First-principles data

Within DFT (PBE), double perovskite strontium copper tungstate (-1.5% [100] uniaxial strain) is found to have a largest on-site spin moment of 0.537 μB, a strain energy of 1.171 meV per atom and a longitudinal stress in uniaxial tension (+) or compression (−) of -2.213 GPa. When Sr2CuWO6 (I4/m) is measured, the ordered moment is 0.57 μB (for Cu, at 3 K, by neutron diffraction, on a powder).

A nanosheet of vanadium(IV) telluride (VTe2) was studied in r2SCAN meta-GGA, where its E_vac − E_VBM equals 5.24 eV.

orthorhombic V3O2F4 (No. 31) was studied in RPBE (remark: doubtful: the gap is so narrow that the bands may be inverted), where its me* equals 2.93 m_e.

Within revPBE, fluorite titanium(IV) oxide (No. 225) is found to have a me* of 0.74 m_e. Measurements on TiO2 (anatase, I41/amd) find an electron mass of 1 m_e (single crystal).

orthorhombic Mg2ZrGeO6 (No. 25) was studied in TPSS, where its calculated bandgap energy equals 2.55 eV.

trigonal HfZrMo4N6 (No. 149) (+1% equibiaxial strain in (0001), other strain components zero) was studied in DFT (PBEsol), where its electronic density of states near the Fermi level (within about 0.4 eV) equals 0.321 states/eV per atom, its strain energy equals 4.687 meV per atom and its average in-plane stress (σxx + σyy)/2 (tensile > 0) equals 7.016 GPa.

half-Heusler niobium iron antimonide was studied in MACE-MPA-0 (machine-learned potential), where its formation enthalpy equals -0.34 eV atom⁻¹.

Li2MgSn (P63/mmc) (on the lattice of Li2MgPb) was studied in DFT (PBE), where its calculated bandgap energy equals 0.00 eV.